DFT results

According to MACE-MPA-0+D3(BJ) (machine-learned potential), cubic perovskite barium stannate (initial space group P4mm) has an average volume per atom of 14.4 Å³/atom. Experiment gives BaSnO3 (Pm-3m) a volume of 13.87 Å³/atom (diffraction).